{"formula": "WVC₂", "sg": "P6̄m2", "xc": "PET-OMAD-S (machine-learned potential)", "remark": "without LO-TO splitting", "highest phonon wavenumber at q = 0 (without LO–TO splitting) [cm-1]": 781}
{"formula": "AgGa", "sg": "P6̄m2", "xc": "PBE+D3(BJ)", "remark": "without LO-TO splitting", "highest phonon wavenumber at q = 0 (without LO–TO splitting) [cm-1]": 192}
{"formula": "GaAl₂P₂As", "sg": "P3m1", "xc": "DFT (PBEsol)", "remark": "without LO-TO splitting", "highest phonon wavenumber at q = 0 (without LO–TO splitting) [cm-1]": 425}
{"formula": "stishovite (SiO2)", "sg": "P42/mnm", "xc": "PET-OMAD-S (machine-learned potential)", "remark": "without LO-TO splitting", "highest phonon wavenumber at q = 0 (without LO–TO splitting) [cm-1]": 911, "observed": "highest zone-centre phonon = 967 cm⁻¹ (rutile (stishovite), Raman scattering)"}
{"formula": "ordered AlAs₀.₅Sb₀.₅", "sg": "P4̄m2", "case": "biaxial ε∥ = +1%, (001) plane", "xc": "DFT (PBEsol)", "remark": "without LO-TO splitting", "highest phonon wavenumber at q = 0 (without LO–TO splitting) [cm-1]": 350}
{"formula": "ZrSiC2", "sg": "P3m1", "xc": "MACE-MPA-0 (machine-learned potential)", "remark": "without LO-TO splitting", "highest phonon wavenumber at q = 0 (without LO–TO splitting) [cm-1]": 650}
{"formula": "Lu", "sg": "P63/mmc", "case": "+2% biaxial strain in the (0001) plane", "xc": "MACE-MPA-0 (machine-learned potential)", "remark": "without LO-TO splitting", "highest phonon wavenumber at q = 0 (without LO–TO splitting) [cm-1]": 67}
{"formula": "wurtzite boron phosphide", "xc": "DFT (LDA)", "remark": "without LO-TO splitting", "highest phonon wavenumber at q = 0 (without LO–TO splitting) [cm-1]": 814, "observed": "BP (zinc blende, F-43m): highest zone-centre phonon = 794 cm⁻¹ (300 K, Raman scattering)"}
{"formula": "ZrNbCN", "sg": "I4₁md", "xc": "PET-OMat-S (machine-learned potential)", "remark": "without LO-TO splitting", "highest phonon wavenumber at q = 0 (without LO–TO splitting) [cm-1]": 603}
{"formula": "rock-salt lead sulfide", "case": "at p = 2 GPa", "xc": "PET-OMAD-S (machine-learned potential)", "remark": "without LO-TO splitting", "highest phonon wavenumber at q = 0 (without LO–TO splitting) [cm-1]": 95, "observed": "PbS (Fm-3m) at ambient pressure: highest zone-centre phonon = 65.04 cm⁻¹ (300 K, zone-centre TO phonon)"}
{"formula": "fluorite-type lanthanum dihydride", "case": "biaxial ε∥ = +1%, (001) plane", "xc": "DFT (PBEsol)", "remark": "without LO-TO splitting", "highest phonon wavenumber at q = 0 (without LO–TO splitting) [cm-1]": 954}
{"formula": "W₅Nb₃", "sg": "R32", "xc": "DFT (r2SCAN)", "remark": "without LO-TO splitting", "highest phonon wavenumber at q = 0 (without LO–TO splitting) [cm-1]": 271}
{"formula": "TiCu₂Al", "sg": "P4mm", "xc": "DFT (PBEsol)", "remark": "without LO-TO splitting", "highest phonon wavenumber at q = 0 (without LO–TO splitting) [cm-1]": 312}
{"formula": "CoNiSn₂", "sg": "P4/mmm", "xc": "DFT (PBEsol)", "remark": "without LO-TO splitting", "highest phonon wavenumber at q = 0 (without LO–TO splitting) [cm-1]": 187}
{"formula": "Au2SnIn", "sg": "P3m1", "xc": "DFT (PBEsol)", "remark": "without LO-TO splitting", "highest phonon wavenumber at q = 0 (without LO–TO splitting) [cm-1]": 138}
{"formula": "LuBr2", "sg": "Fm-3m", "xc": "DFT (PBEsol)", "remark": "without LO-TO splitting", "highest phonon wavenumber at q = 0 (without LO–TO splitting) [cm-1]": 161}